First-principles data

Compound; Symmetry; Functional; Cell volume per atom [Å3/atom]; experiment
As3 Ga1 Si1 Zn1; Cm; r2SCAN+rVV10; 21.7; -
NbVO5; P4/n; DFT (r2SCAN); 13.2; -
BiI2Br; C2/m; r2SCAN+rVV10; 41.0; -
Na2 Se8 Zr5; C2/m; DFT (r2SCAN); 22.3; -
Ba3 Cl8 Pb1; I4/mmm; r2SCAN+rVV10; 31.2; -
SrSbBr2F5; P-1; r2SCAN+rVV10; 20.4; -
Bi3 Cl7 S1; P3m1; r2SCAN+rVV10; 29.9; -
As2 Ca2 Cd1; Cmc2_1; r2SCAN+rVV10; 25.1; volume = 25.44 Å³/atom (296 K, diffraction)
Ba1 Cu1 In1 Se3; Cmcm; DFT (r2SCAN); 25.1; -
Li6Co7Al16; Fm-3m; DFT (PBEsol); 13.8; -
Ge3 Hf3 Mo2 Re1; Amm2; DFT (r2SCAN); 16.8; -
Hg1 K1 La1 Se3; R3m; r2SCAN+rVV10; 30.9; -
CsCl-type LaCd; -; DFT (r2SCAN); 30.4; volume = 29.89 Å³/atom (diffraction)
H2 Ir1 Pd2 Sc1; I4/mmm; DFT (PBEsol); 11.1; -
Cu1 Mg3 Zn5; P6_3/mcm; DFT (r2SCAN); 15.6; -
Ca1 Se2 Sn1; R-3m; DFT (r2SCAN); 27.2; -
CsBrClF; P4mm; DFT (r2SCAN); 32.2; -
KZnP; P63/mmc; r2SCAN+rVV10; 23.7; volume = 24.48 Å³/atom (diffraction)
β-silicon nitride; P6_3/m; hybrid DFT (HSE06); 10.4; volume = 10.40 Å³/atom (295 K, diffraction)
B4 N3 Ti5; P-3m1; DFT (PBE); 9.1; -
thallium borohydride; P4/nmm; DFT (r2SCAN); 11.9; -
cadmium(II) chloride; R-3m; r2SCAN+rVV10; 24.7; volume = 24.94 Å³/atom (diffraction)
Pt1 Sr1; P6_3/mmc; DFT (r2SCAN); 27.6; -
ZnGaSbTe; R3m; r2SCAN+rVV10; 28.8; -
Ba1 Ni1 P2 Ru1; I-4m2; DFT (r2SCAN); 19.1; -
Au1 Sb1 Sn1; P2_13; DFT (r2SCAN); 25.0; -
KCuP3; Cmmm; DFT (r2SCAN); 26.5; -
Cl1 Cs1 F1 I1; P2_1/m; DFT (r2SCAN); 38.4; -
CaNiSi3; P4mm; DFT (r2SCAN); 16.2; -
La1 O6 Sb1 Ti1; P312; DFT (r2SCAN); 13.6; -
BaAu4Cd2; Pnnm; DFT (r2SCAN); 22.8; -
CsRh2Sb2; I4/mmm; r2SCAN+rVV10; 27.3; -